Computed values

Formula & Space group & System & Functional & Remark & Result & lab value \\
\hline
Co₂B (dicobalt boride) & I4/mcm, #140 & - & r2SCANh & - & volume 8.6 Å³ per atom & volume = 8.85 Å³/atom (diffraction) \\
calcite-type gallium borate & - & - & MS2 & - & energy of formation -2.17 eV per atom & - \\
α-iron sesquioxide & - & - & BLYP & - & energy of formation -1.39 eV per atom & formation enthalpy = -824.2 kJ/mol, or -1.708 eV/atom (haematite, 298.15 K) \\
half-Heusler titanium cobalt antimonide & - & - & vdW-DF3-opt2 & - & lattice constant a 5.852 Å & a = 5.872 Å (MgAgAs type (half-Heusler)) \\
fluorapatite (calcium fluoride phosphate) & - & - & r2SCAN+D4 & - & bulk modulus 98 GPa & bulk modulus = 98 GPa (fluorapatite) \\
SnP₂S₆ & R3, #146 & lattice parameters and atomic positions from r2SCAN+rVV10 & CAM-B3LYP & - & calculated band gap 4.79 eV & band gap = 2.3 eV (layered rhombohedral R3, single crystal, UV-Vis-NIR transmission) \\
YbCl₂ (ytterbium(II) chloride) & Pbca, #61 & - & AM05 & - & calculated band gap 0.95 eV & - \\
TaCl₃ (tantalum trichloride) & C2/m, #12 & - & rev-vdW-DF2 & - & spin moment of Ta 0.00 μB & - \\
C54 TiSi2 & Fddd & - & r2SCAN-L & - & lattice constant a 4.784 Å; lattice constant b 8.240 Å; lattice constant c 8.526 Å & a = 4.8, b = 8.27, c = 8.55 Å (quoted from Rosenkranz and Frommeyer, on the paper's own axes) \\
rock-salt CaO & Fm-3m & - & r2SCAN+rVV10 & - & elastic constant C33 242 GPa; elastic constant C44 79.3 GPa; elastic constant C66 79.3 GPa & C44 = 80.6 GPa (cubic) \\
EuB₆ (europium hexaboride) & Pm-3m, #221 & - & GGA-PBEsol & - & volume 10.0 Å³ per atom & volume = 10.51 Å³/atom (diffraction) \\
galena (PbS) & Fm-3m & - & rVV10 & - & lattice constant a 6.032 Å & a = 5.936 Å (cubic, 299 K) \\
SnSr₂S₃F₂ & Pnma, #62 & - & revPBE+D3 & - & energy of formation -2.26 eV per atom & - \\
monoclinic tungstic oxide & P2₁/c, #14 & - & RPBE & - & energy of formation -2.04 eV per atom & formation enthalpy = -200.84 kcal/mol (298 K) \\
chalcopyrite CuGaTe2 & I-42d & - & PBEsol, at 300 K with vibrations, on the crystal relaxed again in that & - & volume 27.0 Å³ per atom & - \\
α-tungsten monoboride & - & - & GGA-PBEsol & - & volume 10.3 Å³ per atom & volume = 10.27 Å³/atom (diffraction) \\
MnPb₂O₄ & P-42₁c, #114 & - & r2SCAN+rVV10 & - & lattice constant a 12.768 Å; lattice constant c 5.103 Å & a = 12.773, c = 5.142 Å (diffraction) \\
rock-salt europium(II) selenide & - & - & revPBE+D3 & - & lattice constant a 5.994 Å & a = 6.191 Å \\
MnP-type iridium monosilicide & Pnma, #62 & - & B3LYP & - & volume 14.7 Å³ per atom & volume = 13.99 Å³/atom (diffraction) \\
orthorhombic zinc germanium nitride & Pna2₁, #33 & r2SCAN-optimized structure & HSE06 with spin-orbit coupling & - & calculated band gap 3.25 eV & band gap = 3.4 eV (beta-NaFeO2-type orthorhombic, powder, UV-vis diffuse reflectance) \\
o-silicon phosphide & - & - & rev-vdW-DF2 & - & calculated least direct gap 1.31 eV & band gap = 1.71 eV \\
titanium aluminum carbide 312 MAX phase & - & - & GGA-PBEsol & the same as without the splitting, since it is a metal in PBEsol & highest phonon at Γ with LO-TO splitting 673 cm⁻¹ & - \\
TiBaSi₃O₉ & P-6c2, #188 & - & PBE0 & - & lattice constant a 6.649 Å; lattice constant c 9.784 Å & a = 6.61, c = 9.72 Å (benitoite) \\
Ni₅Pr & P6/mmm, #191 & - & OFR2 & - & volume 13.6 Å³ per atom & volume = 14.12 Å³/atom (diffraction) \\
chalcopyrite zinc tin arsenide & I-42d, #122 & - & PBE+D3 & - & energy of formation -0.13 eV per atom & formation enthalpy = -58.6 kJ/mol \\
HgCr2Se4 & Fd-3m & - & optB88-vdW & - & longitudinal speed of sound 3.89 km/s; transverse speed of sound 1.87 km/s; Debye temperature 218 K & Debye temperature = 540 K (spinel, high temperature range) \\
monoclinic gallium(II) telluride & C2/m, #12 & - & GGA-PBEsol & - & longitudinal speed of sound 2.64 km/s; transverse speed of sound 1.57 km/s; Debye temperature 156 K & Debye temperature = 158 K (monoclinic) \\
half-Heusler BiPtLu & F-43m, #216 & - & optB86b-vdW & - & longitudinal speed of sound 3.43 km/s; transverse speed of sound 1.78 km/s; Debye temperature 205 K & Debye temperature = 190 K (cubic half-Heusler, calorimetric, specific heat) \\
rhombohedral bismuth(III) telluride & R-3m, #166 & - & r2SCAN+rVV10 & without LO-TO splitting & top optical phonon 146 cm⁻¹ & highest zone-centre phonon = 134 cm⁻¹ (single crystal, 298 K, A1g Raman mode, bulk, Raman spectroscopy) \\
rock-salt SrSe & Fm-3m & - & r2SCAN0 & - & TO phonon at Γ 139 cm⁻¹ & zone-centre TO phonon = 141 cm⁻¹ \\
AlB2-type hafnium diboride & - & - & vdW-DF2 & - & elastic constant C33 392 GPa; elastic constant C44 225 GPa; elastic constant C66 235 GPa & - \\
fcc cesium & - & - & revPBE & - & lattice constant a 8.035 Å & - \\